MS2 run on PbMg5S3Se3 in Cm, at 2 GPa finished: electron effective mass = 0.91 m₀
GFN1-xTB (tight binding) run on ordered Ge0.875Sn0.125 in P3m1, no. 156 (remark: without LO-TO splitting) finished: ω_max(Γ) = 242 1/cm; vs expt.: Ge0.875Sn0.125 (alloy, diamond cubic, biaxially strained, Fd-3m): highest zone-centre phonon = 291.1 cm⁻¹ (film, 300 K, Raman spectroscopy)
GGA-PBE run on ScVGe4 in F222, no. 22, +1% biaxial strain in the (010) plane, other dimensions held finished: mean NN distance = 2.695 Å, shortest V–neighbor distance in the first coordination shell = 2.701 Å, longest V–neighbour distance in the first coordination sphere = 2.961 Å
r²SCAN run on W4MoCAs4 in P3m1, no. 156, -1.5% biaxial strain in the (11-20) plane finished: ε_⊥ (normal to the (11-20) plane) = 1.361 %
HSE run on GaBCO, isolated sheet (remark: doubtful) finished: electron affinity χ = 4.13 eV
HSE06@PBE run on ordered ZnS0.625Se0.375 in P3m1, no. 156, +3% biaxial strain in the (0001) plane finished: computed energy band gap = 2.47 eV
GGA-PBE run on Ba2SrTi3O9 in P4/mmm, no. 123, +1% uniaxial strain along [001] finished: computed minimum direct band gap = 1.978 eV
r²SCAN run on Li2NiCuO4 in P2/m finished: DOS within ~0.2 eV of E_F = 0.141 states/eV per atom
r²SCAN run on ZrSnSe4, sheet, +1% uniaxial strain in its plane, at right angles to a shortest lattice vector finished: computed energy band gap = 0.00 eV
GGA-PBE run on Be3ZnO4 in Amm2, no. 38, +2.25% uniaxial strain along [010] (remark: without LO-TO splitting) finished: ω_max(Γ) = 871 1/cm
HSE06@PBE run on ordered Ge2.5Sn0.5N4 in I-4, no. 82 finished: computed minimum direct band gap = 2.783 eV
PET-OMat-S (machine-learned potential) run on OsIrSe4 in P2/m, no. 10 (remark: doubtful: it includes the strain energy of another functional's geometry) finished: enthalpy of formation = -0.08 eV/atom
vdW-DF-C09 run on KAg2SbS4 in I-42m, no. 121 (remark: doubtful: it relaxed to a cell whose proportions differ from the given one's by over 8%; without LO-TO splitting) finished: ω_max(Γ) = 353 1/cm
GGA-PBEsol run on CrSi2 (chromium disilicide) in P6_422, no. 181, -2.4% uniaxial strain along [0001] finished: V/N = 11.4 Å3/atom; vs expt.: unstrained CrSi2 (P6422): volume = 12.02 Å³/atom (diffraction)
GGA-PBE run on KLaAl2As2 in Pm, no. 6 finished: V/N = 32.1 Å3/atom
PET-OMAD-S (machine-learned potential) run on ordered HgSe0.8Te0.2 in I-4m2, no. 119 finished: V/N = 30.0 Å3/atom